formula, symmetry, system, lab value, method, atomic volume [Å³/atom]
Al3B2P3As2, #160, -, -, DFT-r2SCAN, 17.8
ZnCd4S4Se, P1, -1% uniaxial strain along [010], -, DFT-PBEsol, 24.1
MgCo2O4, #227, -, -, PET-OMat-S (machine-learned potential), 9.7
AsSbSTe2, #8, -, -, DFT-PBEsol, 26.5
Nb2Co3Al, Cmmm, -, -, MACE-MPA-0 (machine-learned potential), 13.6
Al2TaN3O, #71, -, -, HISS, 11.8
Lu3IrO, R-3c, -, -, DFT-PBEsol, 18.2
W2Ru5, #166, -, -, PET-OMAD-S (machine-learned potential), 14.1
Sn5HgSe6, C2/m, -, -, MACE-MPA-0 (machine-learned potential), 27.0
ScGaO3, C2/c, -, -, DFT-HSE06, 11.8
Ge6S2SeTe3, #47, -, -, PET-OMAD-S (machine-learned potential), 23.0
Sb4Ta2O11, #2, -1.5% equibiaxial strain in (001), -, DFT-PBEsol, 13.9
C13H16Ru, #19, 8 GPa, "C13H16Ru (P212121) at ambient pressure: volume 8.90 Å³/atom (150 K, diffraction)", rVV10, 6.8
A15 Mo3Ge, -, 3 GPa, -, DFT-PBEsol, 14.6
PdCo2PtIn2, #156, -, -, DFT (LDA), 14.5
chalcopyrite AgGaS2, I-42d, +0.8% biaxial strain in the (100) plane, unstrained AgGaS2 (I-42d): volume 21.30 Å³/atom (diffraction), DFT-r2SCAN, 21.6